HfTiO2 [R-3m], at 15 GPa by r²SCAN → electronic density of states near the Fermi level (within about 0.2 eV) 0.553 states/eV per atom, mean magnitude of the group velocity on the Fermi surface 4.333 10⁵ m/s
ScNi3 [Pm-3m], on the lattice of ScPt3 by GGA-PBEsol → C12 26.27 GPa, C44 43.18 GPa, largest single-site spin moment (m_max) 0.221 μB, Hill-averaged Poisson ratio 0.182, polycrystalline longitudinal sound velocity 3.995 km/s, speed of sound (shear waves, polycrystal) 2.491 km/s
Cr2MoO9 [Cmmm], constrained to the W2MoO9 lattice by GGA-PBEsol → magnetization M 0.04 Bohr magnetons per atom
NaSnN [P63mc] by HSE06@PBE → calculated direct band gap 2.208 eV
Fe2CoCu [P2/m], +3.6% biaxial (001) strain at constant perpendicular cell length by LDA → electronic density of states near the Fermi level (within about 0.2 eV) 0.911 states/eV per atom, mean magnitude of the group velocity on the Fermi surface 2.899 10⁵ m/s, degree of spin polarisation around EF -61.30 %, largest single-site spin moment (m_max) 2.652 μB, ΔE vs. the undeformed cell 39.16 meV/atom, average in-plane stress (σxx + σyy)/2 (tensile > 0) 14.63 GPa
Hf2ZrNbO8 [Pmm2], uniaxial strain ∥ [100]: -1.5% by LDA → calculated electronic band gap 0.00 eV
cubic gallium antimonide, uniaxial strain ∥ [001]: -0.8% by LDA → calculated electronic band gap 0.00 eV; vs observed: unstrained GaSb (cubic, F-43m): band gap 0.72 eV (300 K)
NbW3S7Se [Pm], uniaxial strain ∥ [100]: -1% by PBE+D3(BJ) → atomic volume 17.8 Å³ per atom
ordered MoS0.25Se1.75 [Pm] by GFN1-xTB (tight binding) (remark: doubtful: it relaxed to a cell whose proportions differ from the given one's by over 8%) → atomic volume 20.0 Å³ per atom
ordered Ga0.5Al1.5O3 [R3], (11-20) in-plane biaxial strain of -1.5% by PET-MAD-S 1.6 (machine-learned potential) → ΔE vs. the undeformed cell 6.090 meV/atom, average in-plane stress (σxx + σyy)/2 (tensile > 0) -7.585 GPa
AlGe2TaO6 [Fm-3m] by GGA-PBEsol → electron band mass 0.27 m_e
lead zirconate [Amm2], (010) in-plane biaxial strain of +1.6% by PET-OMat-S (machine-learned potential) → atomic volume 15.3 Å³ per atom; vs observed: unstrained PbZrO3 (Amm2): volume 14.36 Å³/atom (diffraction)